Calculated properties

Formula & Symmetry & Case & Functional & Result & experiment \\
\hline
Zr5Pb3P & P63/mcm & neutral P vacancy (VP), 36 atoms per supercell, pure elements as reference & PBEsol & formation energy E_f 2.61 eV & - \\
zircon-type ScVO4 & I41/amd & - & PBEsol & atomic volume 11.6 Å^3/atom & volume = 11.72 Å³/atom (diffraction) \\